Simulation summary

With r2SCAN, we obtain for a neutral magnesium vacancy (V(Mg)) in orthorhombic In1 Mg2 Pt3 (Cmmm, #65) a vacancy-induced change in total magnetic moment of 0.00 Bohr magnetons.

With r2SCAN, we obtain for NiTi2O5 (Cmcm) a max. atomic moment of 1.61 Bohr magnetons, a μ_0M_s of 0.00 T and an energy by which FM order is favored over the best competing order of -4 meV per magnetic atom.

Calculations on W2O5 (P2/m) with r²SCAN+U+rVV10 yield a shear modulus of 79 GPa and a Young's modulus E of 211 GPa.

With r2SCAN, we obtain for Zr3TaN4 (Pm-3m) a shear modulus of 157 GPa and a Young's modulus E of 397 GPa.

With the study of doping limits (r²SCAN, against HSE06's band edges), we obtain for Ba2(O2)F2 (C2/m) an n-type Fermi-level pinning position below the conduction band edge of 3.08 eV and a p-type doping limit relative to the valence band maximum of 0.75 eV.

Calculations on Cu5S4 (I-42m) with r²SCAN+rVV10 yield a degree of elongation of the equilibrium particle shape of 1, a particle flatness (Wulff model) of 1.037, a percentage of total facet area from the dominant form in the equilibrium morphology of 45 %, a mean specific surface energy of the Wulff polyhedron of 0.70 J/m², a nanoparticle formation energy (size 5 nm) of -0.181 eV/atom and a sphericity of the equilibrium crystal shape of 0.95.

Calculations on LaTaO4 (P4/nbm) with HSE06 yield a V/N of 13.9 Å3/atom. In experiments on LaTaO4 (Cmc21), the volume is 13.63 Å³/atom (diffraction).

With r²SCAN+D4, we obtain for monoclinic Mo1 Nb1 Pt1 S7(100) surface (C2/m, #12) a WF of 5.22 eV.

With HSE06, we obtain for laurite (ruthenium disulfide) a calculated VBM–CBM gap of 1.73 eV. In the lab, it shows a band gap of 1.22 eV (single crystal, optical absorption).

With RPBE, we obtain for tetragonal Li2 Ni1 Sn2(100) surface (I41/amd, #141) an energy of adsorption of CO (GGA-RPBE) of -1.57 eV.

Calculations on monoclinic Ir2 O12 Y5 (C2/m, #12) with r2SCAN yield a heat of formation of -2.87 eV/atom.

Calculations on interstitial Mg in triclinic WO3 (P-1) with a hydrogen-like model (on r²SCAN's band mass) (remark: a hydrogen-like estimate) yield a depth ΔE of the deepest defect level from the closer of Ec and Ev of 0.04 eV.